Computed values

| crystal | symmetry | theory | volume [Å³ per atom] | measured |
|---|---|---|---|---|
| ScF$_{3}$ (scandium(III) fluoride) | Pm$\bar{3}$m | DFT-r2SCAN | 16 | volume 16.15 Å³/atom (300 K, diffraction) |
| sodium hexachlororhodate(III) | P-31c | DFT-r2SCAN | 24 | - |